First-principles data

Ta2RhCo (P4/mmm) by PBEsol → volume 14.5 Å³ per atom
Li2AlBSe4 (I-4) by rVV10+U → volume 21.0 Å³ per atom
ScTiNi4 (F-43m) by PET-OMat-S (machine-learned potential) → volume 13.0 Å³ per atom
Ta3WAs4 (C2) by PBEsol → volume 16.7 Å³ per atom
Sc2ZnAl3 (R-3m), (0001) in-plane biaxial strain of +0.75% by PET-OMat-S (machine-learned potential) → volume 18.0 Å³ per atom
SrSn4Se3S2 (Immm) by PBEsol → volume 26.1 Å³ per atom
Ta2TiMoSi4 (Pmm2) by HISS → volume 15.0 Å³ per atom
Zr2NbN3 (P-3m1) by PET-OMat-S (machine-learned potential) → volume 11.7 Å³ per atom
beta-GaS (P63/mmc) by PET-OMat-S+D3(BJ) (machine-learned potential) → volume 21.3 Å³ per atom [measured: volume = 21.57 Å³/atom (diffraction)]
Sn2C (I-4m2) by SG4 → volume 21.3 Å³ per atom
HgF (I4/mmm) by rVV10 → volume 18.9 Å³ per atom [measured: volume = 18.25 Å³/atom (diffraction)]
FePt2Ni (P4/mmm), -0.75% uniaxial strain parallel to [001] by HSEsol → volume 13.3 Å³ per atom
PdNi3Si4 (Amm2), -1% biaxial strain in the (100) plane by optPBE-vdW → volume 12.6 Å³ per atom
β-Si3N4 by r2SCAN+rVV10 → volume 10.4 Å³ per atom [measured: volume = 10.40 Å³/atom (295 K, diffraction)]
BeCd2S3 (P-3m1) by N12-SX → volume 17.3 Å³ per atom
LaPb3 (R-3m) by SevenNet-l3i5 (machine-learned potential) → volume 30.7 Å³ per atom [measured: LaPb3 (Pm-3m): volume = 29.52 Å³/atom (diffraction)]
HfPtPdCu (I-4m2) by AM05 → volume 15.0 Å³ per atom
TaRh2Cu (Pmmm) by PBEsol → volume 14.1 Å³ per atom
NaAl2S3I (Cm), (001) in-plane biaxial strain of -1.5% by PBEsol → volume 25.6 Å³ per atom
HfZr3N4 (Pm-3m) by PBEsol → volume 11.7 Å³ per atom
Al2Co (P4/mmm) by r2SCAN+rVV10 → volume 14.5 Å³ per atom
chalcopyrite MgSiP2 (I-42d) by PBEsol → volume 20.7 Å³ per atom [measured: volume = 20.65 Å³/atom (diffraction)]
Y2Ni2Te (P-6m2), (0001) in-plane biaxial strain of +1% by SevenNet-0 (machine-learned potential) → volume 22.7 Å³ per atom
LiO (P-62m), +2% uniaxial strain along [1-100] by optB88-vdW → volume 8.5 Å³ per atom [measured: unstrained LiO (P63/mmc): volume = 8.37 Å³/atom (diffraction)]